We ran PBE0@PBE on the (010) face of S2Zr [P21/c] (6.3 Å slab) and found that its valence band maximum below the vacuum level is 5.20 eV. Experimentally, S2Zr (P-3m1) has an ionisation energy of 6.9 eV (single crystal, (001) face, photoemission threshold).
When the (110) face of thortveitite-type In2O7Si2 (15.6 Å slab) is calculated with HSE06@PBE, the valence band maximum below the vacuum level is 8.67 eV.
We ran r²SCAN on the (010) surface of Sb4S3Te3 [C2/m] (4.1 Å film) and found that its valence band maximum below the vacuum level is 5.04 eV.
We ran PBE0@PBE on the (11-20) face of AsIn2P [P3m1] (4.2 Å slab) and found that its valence band maximum below the vacuum level is 6.20 eV.
When a sheet of P2Pd3S8 [P-3m1] (2 monolayers) is calculated with PBE+D3(BJ), the valence band maximum below the vacuum level is 6.26 eV.
We ran LDA on the (100) face of AlN6Sc5 [C2/m] (13.4 Å slab) and found that its valence band maximum below the vacuum level is 3.76 eV.
When the (010) face of GeO4Si [Cmmm] (6.2 Å slab) is calculated with HSEsol, the valence band maximum below the vacuum level is 9.32 eV.
When a sheet of MoSSe3W [Pmn21] (3 monolayers) is calculated with r2SCAN+D3(BJ) (remark: doubtful), the valence band maximum below the vacuum level is 4.67 eV.
When the (0001) face of ilmenite LiNbO3 (4.6 Å slab) is calculated with vdW-DF, the valence band maximum below the vacuum level is 6.67 eV.
When the (110) face of O2Si [C2221] (13.1 Å slab) is calculated with PBEsol, the valence band maximum below the vacuum level is 6.97 eV. When O2Si (amorphous) is measured, the ionisation energy is 9.4 eV.
When the (11-20) face of AlAs3GaIn [P3m1] (6.2 Å slab) is calculated with PBEsol, the valence band maximum below the vacuum level is 5.13 eV.
We ran r²SCAN on the (11-20) face of Al3AsP2 [P3m1] (7.8 Å slab) and found that its valence band maximum below the vacuum level is 5.89 eV.